HSE06 predicts that a neutral Mg-on-Zn antisite (site 4 of 4) in orthorhombic MgO3Zn2 (Amm2) (supercell size: 24 atoms) has a computed largest energy gap near the Fermi level of 3.076 eV and a computed energy gap between occupied and unoccupied states of 3.076 eV. As measured, MgO3Zn2 (alloy, P63mc) has a band gap of 3.99 eV (film, optical transmission).
HSE06 gives neutral O in an interstitial position in trigonal Ca3CuIn3Si2 (P31m) (27-atom cell, μi = μi(pure element)) (remark: doubtful: it includes the strain energy of another functional's geometry) a ΔEf of -3.32 eV.
r2SCAN gives a neutral missing Ni atom (site 1 of 2) in orthorhombic CrNi2Rh (F222) (supercell size: 32 atoms) (remark: doubtful) an average outward displacement of the defect's nearest neighbors of -0.013 Å and a max. displacement of host atoms of 0.048 Å.
r2SCAN predicts that a (100) slab of tetragonal Ge2LaNiRu (I-4m2) (12.2-Å-thick slab) has a WF of 3.73 eV.
r2SCAN predicts that cubic Pd3V (Pm-3m) has a density of states within about 0.4 eV of the Fermi energy of 1.090 states/eV per atom, a spin polarization ratio near the Fermi energy of 68.56 % and a highest spin magnetic moment among all atomic sites of 1.781 Bohr magnetons.
PBEsol gives Au on the Pt site (next to 12 Pt) in cubic CuPt7 (Fm-3m) (substituted fraction x = 1/28) a density of states within about 0.4 eV of the Fermi energy of 1.141 states/eV per atom.
r2SCAN+rVV10 predicts that HfIrAl5 (P4/mmm) has a density of states within about 0.4 eV of the Fermi energy of 0.311 states/eV per atom.
HSE06 gives a (110) slab of cubic CaSiSr (F-43m) (10.4-Å-thick slab) a computed band gap of 0.74 eV.
r2SCAN predicts that monoclinic H8Se3Sr8Te (C2/m) (remark: doubtful) has a direction-averaged hole mass mh (harmonic mean) of 0.790 m₀.
optB88-vdW predicts that a sheet of rhombohedral Se2Ti (R-3m) (3 layers thick) has a density of states within about 0.2 eV of the Fermi energy of 0.290 states/eV per atom.
SG4 gives a (001) film of Ca3In4Ni4 (thickness t ≈ 8 Å (ordered-cell indices), Tl substitution at the outermost In sites) a computed band gap of 0.00 eV.
r2SCAN+D3(BJ) predicts that InAlNSb (P3m1) has a density of states within about 0.2 eV of the Fermi energy of 0.190 states/eV per atom.
r2SCAN gives rhombohedral NTi3Zn (R-3m) a density of states within about 0.4 eV of the Fermi energy of 0.674 states/eV per atom.
PET-MAD-S 1.6 (machine-learned potential) predicts that the (010) surface of Tl3SeF (P21/m) (6.3 Å film) has an E_surf of 0.23 J m⁻².
r2SCANh gives monoclinic AlFeLa2O6 (C2/m) (remark: doubtful) a computed largest energy gap near the Fermi level of 2.940 eV.
PBEsol gives triclinic Mo2RuTe4 (P-1) (remark: without LO-TO splitting) a top zone-centre optical mode of 290 cm-1.
optB88-vdW predicts that Ag substituting for Cu in CuAl2O4 (Fd-3m) (1 in 4) has a density of states within about 0.4 eV of the Fermi energy of 0.590 states/eV per atom, a spin polarization ratio near the Fermi energy of -26.23 %, a total spin magnetic moment of the cell of 1.713 Bohr magnetons and a highest spin magnetic moment among all atomic sites of 0.543 Bohr magnetons.
optB86b-vdW predicts that CrMnSe4 (P2/m) has a net spin moment of 0.87 Bohr magnetons per atom.
HSE06 predicts that a sheet of WMoSe2Te2 has a lattice parameter a of 3.397 Å, a length of lattice vector b of 5.882 Å and a geometric thickness (center to center of the outermost atoms) of 3.626 Å.
PET-MAD-S 1.6 (machine-learned potential) gives hexagonal Al2Pt3Sc (P63/mmc) a formation energy of -1.25 eV/atom.
SG4 gives the (001) surface of Hf2PtGa2 (C2/m) (8.6 Å film) (remark: doubtful: it includes the strain energy of another functional's geometry) an E_surf of 2.01 J m⁻².
r2SCAN gives tetragonal Fe4Ti3V (P4/mmm) (remark: doubtful) a density of states within about 0.2 eV of the Fermi energy of 0.455 states/eV per atom, a spin polarization ratio near the Fermi energy of 49.46 % and a highest spin magnetic moment among all atomic sites of 1.418 Bohr magnetons.
PBEsol+DMFT gives cubic AlCo4Nb (F-43m) a max. long-lived d moment (PM state) of 0.226 Bohr magnetons and an instantaneous d-shell moment (maximum over sites) of 1.741 Bohr magnetons.
HSE06 gives a (10-10) slab of rhombohedral AsSSc2 (R-3m) (10.8-Å-thick slab) a density of states within about 0.2 eV of the Fermi energy of 0.330 states/eV per atom.
LDA gives a (110) slab of tetragonal NiPd5 (P4/mmm) (3.8-Å-thick slab) (remark: doubtful) a density of states within about 0.2 eV of the Fermi energy of 2.120 states/eV per atom and a spin polarization ratio near the Fermi energy of -30.38 %.
r2SCAN predicts that a (001) slab of cubic Al (P4132) (5.2-Å-thick slab) has a density of states within about 0.2 eV of the Fermi energy of 0.370 states/eV per atom.
PBEsol gives the (101) surface of Tb2BiO2 (I4/mmm) (7.4 Å film) an E_surf of 0.95 J m⁻².
PBEsol predicts that a (110) slab of orthorhombic Bi3InSe6 (Cmc21) (8.9-Å-thick slab) has an E_vac − E_CBM of 4.63 eV.
HSE06 predicts that a (0001) slab of hexagonal Co (P6/mmm) (10.4-Å-thick slab) (remark: doubtful: the cells may be in different spin or electronic states, so their differences needn't come from the stated change) has a density of states within about 0.2 eV of the Fermi energy of 0.241 states/eV per atom and a spin polarization ratio near the Fermi energy of -13.78 %.
AM05 predicts that Sb on the W site in wolframite NiO4W (25% Sb doping) (remark: not the ground state) has a total spin magnetic moment of the cell of 7.026 Bohr magnetons and a highest spin magnetic moment among all atomic sites of 1.466 Bohr magnetons.
rev-vdW-DF2 gives a sheet of Zr3SSe5 (P31m) (1 layer) a computed band gap of 0.52 eV.
PBEsol+DMFT gives a neutral Sc-on-Ir antisite in cubic CoIrScTi (F-43m) (supercell size: 32 atoms) a max. long-lived d moment (PM state) of 0.626 Bohr magnetons and an instantaneous d-shell moment (maximum over sites) of 1.611 Bohr magnetons.